Calculated properties

crystal; space group; system; method; remark; result; expt.
cubic LiAgTe(110) surface; No. 216; film thickness 6.9 Å; PBEsol; -; surface energy γ 0.30 J/m2; -
LiZrNbCu; Pmm2; -; PBE; -; bulk modulus B_0 94 GPa; -
SnSiO4; P21; -; PBEsol; -; "crystal density 3.971 g/cc; mean nearest-neighbor separation 1.742 Å; unit cell dimension a 5.331 Å; length of lattice vector b 4.237 Å; unit-cell edge length c 7.804 Å; conventional-cell β 90.01 deg"; -
orthorhombic SnGeSi6O16; No. 69; -; r²SCAN; -; electron band mass 0.38 m_e; -
Ag; -; (001)-oriented film, roughly 12 Å in thickness, outermost Ag sites occupied by Pt; revPBE; -; density of states N(E) averaged over approximately E_F ± 0.2 eV 0.617 states/eV per atom; -
trigonal CdHgSTe(11-20) surface; No. 156; film thickness 4.4 Å; r2SCAN+D3(BJ); doubtful: it includes the strain energy of another functional's geometry; surface energy γ 0.24 J/m2; -
trigonal TaWS4; No. 164; -; vdW-DF-cx; -; density of states N(E) averaged over approximately E_F ± 0.4 eV 0.319 states/eV per atom; -
MgO(110) surface; -; film thickness 8.9 Å; LDA; -; EA 2.93 eV; MgO (Fm-3m): electron affinity 0.85 eV
cubic TeS3; No. 229; -; PBE; doubtful; "density of states N(E) averaged over approximately E_F ± 0.4 eV 0.500 states/eV per atom; enthalpy of mixing ΔH_mix with respect to pure Pm-3m tellurium and Pm-3m sulfur -36.75 meV per atom"; -
monoclinic LiAgTa2Te6; No. 12; neutral vacant Te site (Va_Te) (next to 2 Ag, 3 Ta and 7 Te), simulation box of 30 atoms; PBE; -; density of states N(E) averaged over approximately E_F ± 0.4 eV 0.308 states/eV per atom; -
Ta3Nb2Si3C2; Imm2; -; PBEsol; -; mean interatomic distance between silicon and its 6 nearest neighbouring atoms 2.614 Å; -
tetragonal CaTiO3; -; -; rigid-ion Morse (force field); -; mean atomic volume 11.3 Å^3/atom; volume 11.76 Å³/atom (298 K, diffraction)
tetragonal Ga2AlN3; No. 119; Sn replacing Al (Sn_Al), substituted fraction x = 1/5; LDA; doubtful: it includes the strain energy of another functional's geometry; energy of substitution 4.70 eV; -
Pb2SSe; P4/mmm; (110) surface, 6.0 Å film; r²SCAN; -; "mean nearest-neighbor separation 2.716 Å; film thickness (nucleus to nucleus) 2.948 Å; minimum distance between any two atoms 2.654 Å"; -
trigonal PdNiSeTe; No. 156; -; LDA; doubtful: it includes the strain energy of another functional's geometry; formation enthalpy -0.25 eV per atom; -
trigonal Cr2SiTe6; No. 164; -; vdW-DF-cx; doubtful: it includes the strain energy of another functional's geometry; formation enthalpy -0.07 eV per atom; -
TiGeO4; Cmmm; (010) surface, 9.6 Å film; PBE0; -; calculated band-gap energy 3.10 eV; -
CoNiIn2; P4/mmm; -; PBE; -; "density of states N(E) averaged over approximately E_F ± 0.2 eV 0.536 states/eV per atom; mean magnitude of the group velocity on the Fermi surface 4.784 10⁵ m/s; spin polarisation in the vicinity of the Fermi level -4.51 %; maximum local spin moment 0.614 Bohr magnetons"; -
trigonal Mg3Zn2CdTe6; No. 157; -; RPBE+D3; doubtful: it includes the strain energy of another functional's geometry; formation enthalpy -0.61 eV per atom; -
Na2PdC2; P-3m1; As substituting for C, 1 in 12; WC; doubtful: it includes the strain energy of another functional's geometry; energy of substitution 1.82 eV; -
rhombohedral MgCdZn3S5(11-20) surface; No. 160; film thickness 3.8 Å; WC; doubtful: it includes the strain energy of another functional's geometry; surface energy γ 0.46 J/m2; -
rhombohedral CoNiSi4; No. 166; -; revPBE; doubtful; density of states N(E) averaged over approximately E_F ± 0.2 eV 0.194 states/eV per atom; -
rhombohedral Ga3AlP2As2; No. 160; neutral Ga antisite on the Al site (Ga_Al), 32-atom supercell, elemental reference states; MS2; doubtful: it includes the strain energy of another functional's geometry; defect formation energy 0.52 eV; -
trigonal ordered In0.5Ga0.5Sb(11-20) surface; No. 156; film thickness 4.4 Å; MACE-MPA-0 (machine-learned potential); -; surface energy γ 0.33 J/m2; -